Q: What does DFT-LDA give for a PdMgF$_6$(10$\bar{1}$0) slab (R$\bar{3}$) (t$_{film}$ = 4.3 Å)?
A: The conduction band minimum below the vacuum level is 8.2 eV.

Q: What does HSE06 hybrid DFT give for an In$_2$ZnPdPt$_2$Hf$_3$(010) slab (Amm2) (t$_{film}$ = 6.4 Å)?
A: The mean density of states in a window of roughly ±0.2 eV centred on E$_F$ is 0.848 states/eV per atom.

Task: estimate the DFT (PBEsol) result for Cs2KHSe2O8 (C2/m).
Answer: ΔH$_f$ -1.3 eV per atom

Task: estimate the DFT (PBEsol) result for YScNb2O8 (I-4).
Answer: effective mass of electrons 5.04 m0

Task: estimate the HSE12s result for a Ti$_6$ZrGe$_4$(0001) slab (R$\bar{3}$m) (t$_{film}$ = 14.0 Å).
Answer: calculated E$_{gap}$ 0.0 eV

Q: What does r²SCAN+rVV10 give for a neutral missing Ni atom (13-fold site) in Ni$_6$BSi$_2$ (P31m) (27-atom simulation cell)?
A: The mean density of states in a window of roughly ±0.4 eV centred on E$_F$ is 0.451 states/eV per atom.

Q: What does HSE06 hybrid DFT give for a Ni$_4$Co$_2$Zr(101) slab (I4/mmm) (t$_{film}$ = 11.0 Å) (remark: doubtful)?
A: The E$_{vac}$ − E$_F$ is 4.5 eV.

Task: estimate the r2SCAN meta-GGA result for WMn$_3$O$_6$ (R3).
Answer: maximum spin magnetic moment on a single atom 4.266 Bohr magnetons
Measurements on it find an ordered moment of 4.4 μB (Ni3TeO6-type, for Mn, 5 K, neutron powder diffraction).

Task: estimate the HSE06 hybrid DFT result for Pb substituting for Nb in L12 NbRu3 (Pm-3m) (1 in 8).
Answer: mean density of states in a window of roughly ±0.4 eV centred on E$_F$ 0.853 states/eV per atom

Task: estimate the r2SCAN meta-GGA result for a substitutional C impurity at the N site (site 4 of 6) in AlB$_2$N$_3$ (Pm) (1/36 substitution).
Answer: substitution energy E$_{sub}$ 3.6 eV

Task: estimate the r²SCAN+rVV10 result for a substitutional Ag impurity at the Ni site in Ni$_2$SiO$_4$ (Fd$\bar{3}$m) (1/8 substitution) (remark: doubtful: the moment doesn't fit the electron count, so bands are partly filled on this k-mesh).
Answer: calculated largest gap near E$_F$ 1.339 eV and calculated electronic gap between occupied and empty levels 0.000 eV

Task: estimate the r2SCAN meta-GGA result for Ru$_5$Cr (P1).
Answer: a 2.691 angstrom, lattice parameter b 5.009 angstrom, cell parameter along the c axis 6.289 angstrom, density 11.66 g cm⁻³, nearest-neighbor distance averaged over all atoms 2.594 angstrom and average distance d$_{avg}$ from Cr to the 12 nearest atoms 2.639 angstrom

Task: estimate the HSE06 hybrid DFT result for an AgCsTeS$_3$(001) slab (P2$_1$/c) (t$_{film}$ = 8.2 Å).
Answer: ionization potential 5.6 eV

Task: estimate the r2SCAN meta-GGA result for a substitutional La impurity at the Sc site in Zn$_4$NiSc (Pmma) (1/4 substitution).
Answer: a 7.233 angstrom, lattice parameter b 3.981 angstrom, cell parameter along the c axis 6.505 angstrom, mean separation between the doped site and its nearest neighbour (NN) 2.561 angstrom and relative change in mean atomic volume 4.077 %

Q: What does HSE06 hybrid DFT give for a K$_5$H$_3$F$_2$(010) slab (C2/m) (t$_{film}$ = 3.8 Å)?
A: The conduction band minimum below the vacuum level is 0.6 eV.

Task: estimate the HSE12 result for a substitutional Pd impurity at the Si site (site 2 of 2) in orthorhombic FeSi$_2$ (1/16 substitution).
Answer: calculated largest gap near E$_F$ 0.936 eV and calculated electronic gap between occupied and empty levels 0.936 eV
Measurements on undoped FeSi2 (β, Cmce) find a band gap of 0.87 eV (pseudo-direct, approximate).

Q: What does DFT (PBEsol) give for a substitutional Ag impurity at the Pt site (site 1 of 2) in Pt$_3$Fe (P4/mmm) (1/24 substitution)?
A: The mean density of states in a window of roughly ±0.4 eV centred on E$_F$ is 0.920 states/eV per atom, the total spin magnetic moment of the cell is 0.000 Bohr magnetons and the maximum spin magnetic moment on a single atom is 3.304 Bohr magnetons.

Task: estimate the HISS result for Ga$_2$PdSc$_3$ (P4/mmm).
Answer: mean density of states in a window of roughly ±0.2 eV centred on E$_F$ 0.300 states/eV per atom

Task: estimate the DFT (PBEsol) result for a CuIrHfSc(110) slab (F$\bar{4}$3m) (t$_{film}$ = 9.1 Å).
Answer: E$_{vac}$ − E$_F$ 3.9 eV

Q: What does r²SCAN+SOC give for a SrAs(11$\bar{2}$0) slab (P$\bar{6}$m2) (t$_{film}$ = 9.6 Å) (remark: doubtful: it includes the strain energy of another functional's geometry)?
A: The E$_{surf}$ is 0.8 J/m².

Q: What does DFT (PBEsol) give for the (100) surface of HfTiB4 (I-4m2) (4.8 Å film)?
A: The E$_{surf}$ is 4.1 J/m².

Task: estimate the PET-OMat-S (machine-learned potential) result for ordered Hf$_{0.5}$Ti$_{0.5}$Te (P$\bar{6}$2m).
Answer: atomic volume 23 Å³/atom

Task: estimate the DFT (PBEsol) result for a neutral missing Rh atom (site 2 of 2) in Rh$_6$ZrSc (P4/mmm) (32-atom simulation cell).
Answer: mean density of states in a window of roughly ±0.4 eV centred on E$_F$ 0.962 states/eV per atom

Q: What does r2SCAN meta-GGA give for a neutral Ga vacancy (site 3 of 3) in Ga4N3P (Pmn21) (32-atom cell)?
A: The mean outward NN displacement Δr around the defect is 0.309 angstrom and the maximum atomic displacement in the host lattice is 0.375 angstrom.

Q: What does SevenNet-l3i5 (machine-learned potential) give for the (110) surface of Sc2ZrZn (P4/mmm) (6.8 Å film)?
A: The E$_{surf}$ is 0.9 J/m².

Task: estimate the HSE06 hybrid DFT result for ordered K$_{0.75}$Na$_{0.25}$CuS (C2/m).
Answer: density 3.432 g cm⁻³, nearest-neighbor distance averaged over all atoms 2.600 angstrom, a 19.59 angstrom, lattice parameter b 3.983 angstrom, cell parameter along the c axis 6.914 angstrom and conventional-cell β 110.4 deg

Task: estimate the DFT (PBEsol) result for Nb$_{10}$C$_7$ (C2/m).
Answer: ΔH$_f$ -0.6 eV per atom

Task: estimate the vdW-DF result for CoMnVSi (F$\bar{4}$3m) (remark: doubtful: it includes the strain energy of another functional's geometry).
Answer: ΔH$_f$ -0.3 eV per atom

Q: What does DFT (PBEsol) give for Sr$_2$GeNAs (P2$_1$/m) (remark: without LO-TO splitting)?
A: The maximum zone-center phonon frequency (no LO-TO splitting) is 643 1/cm.

Task: estimate the BEEF-vdW result for Ti substituting for Zr in Hf4ZrC4N (R3m) (1 in 4).
Answer: mean density of states in a window of roughly ±0.4 eV centred on E$_F$ 0.163 states/eV per atom

Task: estimate the optPBE-vdW result for HfSb$_2$ (I4/mcm).
Answer: mean density of states in a window of roughly ±0.2 eV centred on E$_F$ 0.241 states/eV per atom

Q: What does MVS give for Co$_2$PbF$_6$ (P$\bar{3}$1m)?
A: The calculated largest gap near E$_F$ is 1.249 eV and the calculated electronic gap between occupied and empty levels is 0.962 eV.